Simulation summary

TlCuZrSe3 in #63, temperature: 900, bands: hse06, carriers: holes, doping: 19 by r²SCAN's bands fitted to HSE06's (with spin-orbit coupling) => electronic band gap used (HSE06 hybrid functional, spin-orbit effects included) 0.99 eV
MgTi2N3 in Immm, spin-orbit: if heavy by phonons alone in r²SCAN, at 300 K => intrinsic (phonon-limited) resistivity ρ at 300 K 26.50 μΩ-cm, r2SCAN electron mean free path at 300 K, including any spin-orbit correction 5.5 nm
B3ON2F in Pnma by r²SCAN+rVV10 => formation energy from the elements -1.98 eV per atom
Cs4Al2O4(O2) in #12, (511) slab by r²SCAN (remark: perhaps lowered by a distortion) => surface formation energy 0.49 J m-2
BaLa3BiSi3O13 in #4, temperature: 300 by Boltzmann equation in PET-MAD, on a structure that the potential relaxed and DFT didn't => isotropic average of the lattice thermal conductivity κ_l at 300 K from MLP-based BTE calculations 0.81 W m⁻¹ K⁻¹, κ_L along the highest-κ_L direction (BTE, MLIP, 300 K) 0.83 W m⁻¹ K⁻¹, LTC in the most thermally resistive direction at 300 K from the phonon Boltzmann equation with MLIP force constants 0.78 W m⁻¹ K⁻¹, κ_L anisotropy (max/min) at 300 K from the phonon BTE with an ML potential 1.06, Tr(κ_L)/3 of the isotope-pure crystal at 300 K from the phonon Boltzmann equation with an ML interatomic potential 0.81 W m⁻¹ K⁻¹, avg. phonon linewidth/frequency (300 K, BTE, ML potential) 4.80 %
In3Te2S in #44 by r²SCAN => mass per unit volume 6.06 g cm⁻³, E_compound − E_competing phases 136 meV/atom, atomization energy per atom 2.87 eV per atom, electronic density of states at the Fermi level N(E_F) 0.37 per eV per atom
HgZnSb2 in P21/c by r²SCAN => net magnetic moment μ 0.00 μB/atom
Sc2Pt3Si2 in #55 by r²SCAN with the coupling to phonons => γ (r2SCAN) 3.16 mJ/(mol K²)
CuSnF6 in #2 by HSE06 => phonon mean-free-path at a normalised accumulated thermal conductivity of 0.5 at 300 K (Peierls–Boltzmann equation, HSE06) 8.6 nm, 4ph share of the total scattering rate of heat-carrying phonons at 300 K (HSE06 phonon BTE) 20.0 %
Sr3W2O9 in #15 by r²SCANh => high-frequency dielectric constant 4.11, frequency of the lowest-lying optic mode at the zone centre 32 cm⁻¹, wavenumber of the highest vibrational mode at the Brillouin zone center with TO–LO splitting 916 cm⁻¹
MoSi2 in #66, (111) slab by r²SCAN => work function φ 4.57 eV; vs measured: MoSi2 (I4/mmm): work function = 4.5 eV
NiTiO3 in #161 by r²SCAN+U => net magnetic moment μ 0.00 μB/atom; vs measured: NiTiO3 (R-3): saturation moment per atom = 0.446 μB (in a saturating field, 1.5 K, pulsed-field magnetisation)